{"formula": "orthorhombic Nb2Ru4TaTi", "sg": "Amm2", "case": "under an applied pressure of 4 GPa", "xc": "DFT-PBE", "calculated band gap [eV]": 0.00}
{"formula": "tetragonal CaMnPb2", "sg": "I-4m2", "case": "biaxial ε_∥ = +2%, (001) plane", "xc": "DFT-PBE", "calculated band gap [eV]": 0.00}
{"formula": "cubic GaLu3N4", "sg": "Pm-3m", "case": "at the lattice parameters of Y3GaN4", "xc": "DFT-r2SCAN", "calculated band gap [eV]": 0.00}
{"formula": "rhombohedral AlW3", "sg": "R-3m", "xc": "DFT-PBEsol", "calculated band gap [eV]": 0.00}
{"formula": "orthorhombic In2STe", "sg": "Fmmm", "case": "+1.6% strain along [001], no Poisson relaxation", "xc": "PBE0", "calculated band gap [eV]": 1.00}
{"formula": "rhombohedral KNbO3", "case": "+1% [0001] uniaxial strain", "xc": "HSE06@PBE", "calculated band gap [eV]": 4.33}
{"formula": "chalcopyrite AlCuS2", "case": "+1% [100] uniaxial strain", "xc": "DFT-PBE", "calculated band gap [eV]": 1.66, "measured": "unstrained AlCuS2 (I-42d): band gap 3.5 eV (optical absorption and thermoreflectance)"}
{"formula": "rhombohedral AlO3Sc", "sg": "R32", "case": "under an applied pressure of 8 GPa", "xc": "GW (G0W0@PBE)", "calculated band gap [eV]": 7.08}
{"formula": "orthorhombic Hf2NbO8W", "sg": "Cmmm", "xc": "DFT-PBEsol", "calculated band gap [eV]": 0.00}
{"formula": "trigonal CaS3SeZn3", "sg": "P3m1", "xc": "HSEsol", "calculated band gap [eV]": 2.74}
{"formula": "cubic Cl6KNaW", "sg": "F-43m", "xc": "revPBE", "calculated band gap [eV]": 0.00}
{"formula": "tetragonal NaPZn", "sg": "P4/nmm", "case": "+3% [001] uniaxial strain", "xc": "GW (G0W0@PBE)", "calculated band gap [eV]": 1.59}
{"formula": "BeBrCl", "sg": "Ima2", "case": "+1% uniaxial strain along [001]", "xc": "HSE06@PBE", "calculated band gap [eV]": 7.02}
{"formula": "BiS6Sb3", "case": "two-dimensional structure, ΔL/L_0 = +2% along the in-plane direction orthogonal to a shortest lattice vector, other dimensions clamped", "xc": "DFT-PBE", "calculated band gap [eV]": 1.58}
{"formula": "6H-CSi", "case": "initial structure: P63mc", "xc": "PBE0@PBE", "calculated band gap [eV]": 3.61, "measured": "band gap 2.86 eV (6H, 300 K)"}
{"formula": "monoclinic Ge2Ni5PtSi4", "sg": "Pm", "case": "biaxial ε_∥ = +3%, (010) plane", "xc": "DFT-PBEsol", "calculated band gap [eV]": 0.00}
{"formula": "KMgYN2", "sg": "P-4m2", "case": "at 1 GPa", "xc": "revPBE+SOC", "calculated band gap [eV]": 1.30}
{"formula": "Ru4Ge3Si", "sg": "R3", "case": "-1.5% biaxial strain in the (0001) plane", "xc": "LDA (VWN)", "remark": "doubtful: the gap is so narrow that the bands may be crossed or inverted", "calculated band gap [eV]": 0.12}
{"formula": "SiO2", "sg": "I4/mmm", "case": "at 9 GPa", "xc": "HSE06@PBE", "calculated band gap [eV]": 7.18, "measured": "SiO2 (amorphous) at ambient pressure: band gap 8.9 eV (approximate)"}
{"formula": "hexagonal S4TaW", "sg": "P-6m2", "case": "biaxial ε_∥ = -1.5%, (0001) plane", "xc": "PBE+D3(BJ)", "calculated band gap [eV]": 0.00}
{"formula": "tetragonal MgO2Zn", "sg": "P-4m2", "case": "biaxial ε_∥ = -2.4%, (110) plane", "xc": "PBE+D3(BJ)", "calculated band gap [eV]": 1.94, "measured": "Mg0.5Zn0.5O (alloy): band gap 4.5 eV (film)"}
{"formula": "MgSnO3", "sg": "R3c", "case": "-2% uniaxial strain along [0001]", "xc": "PBE0@PBE", "calculated band gap [eV]": 4.77, "measured": "MgSnO3 (phase not stated): optical gap 3.38 eV (film, direct allowed, spray-deposited from 1:1 Mg:Sn solution, annealed at 500 C, Tauc plot)"}
{"formula": "tetragonal CoFe3Te4", "sg": "P-4m2", "case": "biaxial ε_∥ = -3%, (001) plane", "xc": "DFT-PBE", "calculated band gap [eV]": 0.00}
{"formula": "GaP", "case": "ε_biax = +2.4% in the (001) plane, all other strains zero", "xc": "GW (G0W0@PBE)", "calculated band gap [eV]": 1.90, "measured": "unstrained GaP (zincblende, F-43m): band gap 2.35 eV (0 K)"}